Within r2SCAN+rVV10, GaInSe3 (space group Cmc21) is found to have a volume of 25.6 A^3/atom.

Within r2SCAN, Ba2Ir3O8 (space group C2/m) is found to have a volume of 15.1 A^3/atom.

Rb2AlInAs2O (space group P1) was studied in HSE06, where its volume equals 26.2 A^3/atom.

Within r2SCAN, MnFe4Ni5 (space group P4/m) is found to have a volume of 11.4 A^3/atom.

Within r2SCAN+rVV10, S2Se2Te2W3 (space group Imm2) is found to have a volume of 22.1 A^3/atom.

Within PET-OMat-S (machine-learned potential), Cu4Ni4Rh (space group I4/mmm) is found to have a volume of 11.6 A^3/atom.

Within PET-OMat-S (machine-learned potential), Hf4MgN5 (space group I4/m) is found to have a volume of 11.4 A^3/atom.

Within SevenNet-l3i5 (machine-learned potential), ordered Zr1.75Ti0.25O (space group P3m1) (remark: doubtful: it relaxed to a cell whose proportions differ from the given one's by over 8%) is found to have a volume of 15.4 A^3/atom.

Within PBEsol, ordered Mg0.25Cd1.75Si (space group P-43m) is found to have a volume of 21.3 A^3/atom.

Within PET-OMAD-S (machine-learned potential), Cu3S4Zn (space group P-43m) is found to have a volume of 17.4 A^3/atom.

AlHf2Pt2Sb (space group I-42d) was studied in r2SCAN+D3(BJ), where its volume equals 20.2 A^3/atom.

Ba4H4SeTe (space group Cmmm) was studied in LDA, where its volume equals 23.7 A^3/atom.

Within r2SCAN+D3(BJ), Bi4Te2S (space group C2/m) is found to have a volume of 32.7 A^3/atom.

LiTl2TiCl6 (space group P-3m1) was studied in HSE06, where its volume equals 26.8 A^3/atom.

GdIn (space group R-3m) was studied in PET-OMat-S (machine-learned potential), where its volume equals 27.5 A^3/atom. Experimentally, GdIn (P4/mmm) has a volume of 26.70 Å³/atom (diffraction).

Within r2SCAN, Cd3S3Te2Zn2 (space group Cm) is found to have a volume of 26.4 A^3/atom.